Co<sub>3</sub>Cu<sub>3</sub>Al<sub>2</sub> [R-3m, No. 166] by SevenNet-l3i5 (machine-learned potential) => volume 11.9 Å³/atom
Tm12Fe3In2 [I4/mmm] by PBE => volume 25.3 Å³/atom
Rb<sub>2</sub>PtI<sub>6</sub> [Fm-3m, No. 225], biaxial ε<sub>∥</sub> = -1.5%, (001) plane by PBEsol => volume 37.9 Å³/atom [measured: unstrained Rb2PtI6 (Fm-3m): volume = 39.20 Å³/atom (diffraction)]
SnSSe [P3m1], -0.8% biaxial strain in the (0001) plane by PBE+D3(BJ) => volume 23.8 Å³/atom
PbSnSe<sub>2</sub> [R-3m, No. 166] by PBEsol => volume 27.8 Å³/atom
PbSi<sub>4</sub>C<sub>5</sub> [R3m, No. 160], biaxial ε<sub>∥</sub> = -3.6%, (0001) plane by PBE => volume 11.2 Å³/atom
half-Heusler ScPtSb by r2SCAN => volume 21.4 Å³/atom
SrCd<sub>3</sub>F<sub>8</sub> [Pm-3m, No. 221], at 8 GPa by PET-OMat-S (machine-learned potential) => volume 13.4 Å³/atom
rock-salt HfN [Fm-3m] by AM05 => volume 11.4 Å³/atom [measured: volume = 11.53 Å³/atom (diffraction)]
RuPdGeSi [P21] by PET-OMat-S (machine-learned potential) => volume 14.2 Å³/atom
HfZr<sub>5</sub>Au<sub>2</sub>Ag [Fmm2, No. 42] by MACE-MPA-0 (machine-learned potential) => volume 21.1 Å³/atom
Cr<sub>3</sub>TlB<sub>4</sub> [Pmmm, No. 47] by PET-OMat-S (machine-learned potential) => volume 10.3 Å³/atom
cinnabar-type HgSe by PET-OMAD-S+D3(BJ) (machine-learned potential) => volume 23.7 Å³/atom [measured: HgSe (F-43m): volume = 28.07 Å³/atom (diffraction)]
ordered Si<sub>2.75</sub>Ge<sub>0.25</sub>N<sub>4</sub> [P1, No. 1], +1% uniaxial deformation along [001] by GFN1-xTB (tight binding) => volume 11.6 Å³/atom
cubic ZnS, biaxial ε<sub>∥</sub> = +0.5%, (111) plane by PET-OMat-S (machine-learned potential) => volume 20.3 Å³/atom [measured: unstrained ZnS (F-43m): volume = 19.78 Å³/atom (diffraction)]
CdH<sub>2</sub>O<sub>2</sub> [P-3m1, No. 164], +4.5% uniaxial deformation along [11-20] by LDA => volume 9.4 Å³/atom [measured: unstrained CdH2O2 (Cm): volume = 9.85 Å³/atom (diffraction)]
AgInSn<sub>2</sub> [P-6m2, No. 187], -2% uniaxial deformation along [11-20] by PBEsol => volume 25.3 Å³/atom
MoNiCuAl [Pmmm, No. 47] by PET-OMAD-S (machine-learned potential) => volume 12.8 Å³/atom
AgBaBi [P-6m2, No. 187] by PBE => volume 34.7 Å³/atom [measured: AgBaBi (P63/mmc): volume = 32.39 Å³/atom (diffraction)]
HfVCN [P3m1] by rev-vdW-DF2 => volume 10.3 Å³/atom
orthorhombic SnSe [Pnma, No. 62], biaxial ε<sub>∥</sub> = -1.2%, (100) plane by LDA => volume 25.2 Å³/atom [measured: unstrained SnSe (Fm-3m): volume = 27.27 Å³/atom (diffraction)]
WZ GaAs by PBE+D3(BJ) => volume 22.9 Å³/atom [measured: GaAs (F-43m): volume = 22.59 Å³/atom (diffraction)]
BaZrO<sub>2</sub> [R3m, No. 160] by PBE => volume 21.0 Å³/atom
CdHg<sub>3</sub>Zn<sub>2</sub>O<sub>6</sub> [P3m1, No. 156], at 9 GPa by rSCAN => volume 14.0 Å³/atom